Calculated properties

Q: What does DFT-PBE give for monoclinic KSbSe₂ [P2/c, no. 13]?
A: The heat of formation is -0.71 eV/atom.

Task: estimate the DFT-PBE result for a (112̄0)-oriented surface of CuPt-type InGaP₂ (4.1 Å thick layer).
Answer: surface energy γ 0.47 J/m²

Q: What does PET-OMat-S (machine-learned potential) give for SnSi5Ge6 [P3m1]?
A: The compression modulus is 66 GPa.

Q: What does DFT-r2SCAN give for a neutral B interstitial in RuB2 [Pmmn] (24-atom cell, B-rich)?
A: The formation energy is 3.14 eV.

Q: What does DFT-PBEsol give for H incorporated on the O sublattice in cubic osmium trioxide [Pm3̄m, no. 221] (1/24 substitution) (remark: doubtful)?
A: The near-Fermi-level density of states (DOS, window half-width ≈ 0.4 eV) is 0.414 states/eV per atom.

Q: What does DFT-PBE give for the (010) surface of YAl3N4 [Cm] (6.6 Å film)?
A: The surface energy γ is 1.22 J/m².

Q: What does PW91 give for a (112̄0)-oriented surface of WC-type niobium mononitride [P6̄m2, no. 187] (13.2 Å thick layer)?
A: The work function is 4.12 eV.
As measured, NbN (phase not stated) has a work function of 3.92 eV.

Q: What does DFT-PBEsol give for trigonal ScBN₂ [P3m1, no. 156]?
A: The lattice constant a is 3.043 Å, the c lattice constant is 4.969 Å, the calculated density is 3.492 g/cc, the average nearest-neighbour interatomic distance is 1.686 Å and the mean separation ⟨d⟩ between scandium and its 4 closest neighbors is 2.004 Å.

Q: What does PET-OMat-S (machine-learned potential) give for a (0 1 0)-oriented surface of orthorhombic Ni₂GeSi [Pmn2₁, no. 31] (15.8 Å thick layer)?
A: The surface energy γ is 1.54 J/m².

Q: What does rVV10 give for a two-dimensional (2D) nanosheet of tetragonal SnCuO₂ [P4mm, no. 99] (1-layer) (remark: doubtful)?
A: The near-Fermi-level density of states (DOS, window half-width ≈ 0.2 eV) is 0.251 states/eV per atom.

Task: estimate the HSE06@PBE result for a two-dimensional (2D) nanosheet of β-gallium(II) selenide [P6₃/mmc, no. 194] (4L).
Answer: theoretical E_g^dir 1.872 eV
When bulk GaSe (P63/mmc) is measured, the smallest direct gap is 1.97 eV (powder, diffuse reflectance).

Task: estimate the PBE+D3(BJ) result for 2H-molybdenum diselenide (at a (0001) biaxial strain of +3%).
Answer: lattice constant a 3.377 Å and c lattice constant 12.57 Å
Experiment gives unstrained MoSe2 (2H, P63/mmc) a = 3.285, c = 12.921 Å (XRD).

Q: What does DFT-PBEsol give for a slab model of the (101̄0) surface of cadmium telluride (thickness ~12 Å, Se replacing the outermost Te atoms)?
A: The E_vac − E_VBM is 5.51 eV.

Q: What does PW91 give for a slab model of the (001) surface of nickel monosilicide (thickness ~8 Å, Ti replacing the outermost Ni atoms)?
A: The near-Fermi-level density of states (DOS, window half-width ≈ 0.2 eV) is 0.783 states/eV per atom.

Task: estimate the DFT-r2SCAN result for a (1 0 1)-oriented surface of tetragonal RuCuAl₄ [P4/mmm, no. 123] (6.7 Å thick layer) (remark: doubtful: it includes the strain energy of another functional's geometry).
Answer: surface energy γ 1.35 J/m²

Task: estimate the DFT-HSE06 result for PdSeS [P21/c].
Answer: theoretical largest eigenvalue gap in the neighborhood of the Fermi level 0.875 eV and theoretical gap between the highest occupied and lowest unoccupied levels 0.875 eV
Measurements on PdSeS (alloy, Pbca) find a band gap of 0.65 eV.

Task: estimate the HSE06@PBE result for monoclinic Ga₄AlAs₅ [Cm, no. 8].
Answer: theoretical E_g^dir 1.412 eV
Experimentally, Al0.2Ga0.8As (alloy, F-43m) has a band gap of 1.7 eV (film, host layers of quantum well solar cell).

Task: estimate the DFT-PBEsol result for a (0 1 0)-oriented surface of monoclinic InAlN₂ [Cm, no. 8] (8.3 Å thick layer).
Answer: E_vac − E_VBM 5.41 eV

Task: estimate the MACE-MPA-0 (machine-learned potential) result for low cristobalite (silicon dioxide).
Answer: heat of formation -2.98 eV/atom
As measured, SiO2 (P43212) has a formation enthalpy of -909 kJ/mol (α-cristobalite, 298 K).

Task: estimate the LAK result for cubic Ta₁₂SnGeSi₂ [Fm3̄, no. 202] (remark: doubtful: it includes the strain energy of another functional's geometry).
Answer: mixing energy relative to Ta₆GeSi and Ta₆SnSi in the Pm3̄ structure -7.395 meV per atom

Task: estimate the HSE06@PBE result for a two-dimensional (2D) nanosheet of orthorhombic WMoTe₄ [Pmmn, no. 59] (2L).
Answer: theoretical E_g^dir 1.466 eV

Task: estimate the DFT-r2SCAN result for the (100) surface of CoNi6 [C2/m] (9.9 Å film) (remark: doubtful: it includes the strain energy of another functional's geometry).
Answer: surface energy γ 2.49 J/m²

Q: What does r2SCAN+D3(BJ) give for a sheet of TiPtSe2Te2 [Cm] (2 layers) (remark: doubtful)?
A: The conduction band minimum below the vacuum level is 4.71 eV.

Q: What does TPSS give for trigonal AlBNSb [P3m1, no. 156]?
A: The near-Fermi-level density of states (DOS, window half-width ≈ 0.4 eV) is 0.114 states/eV per atom.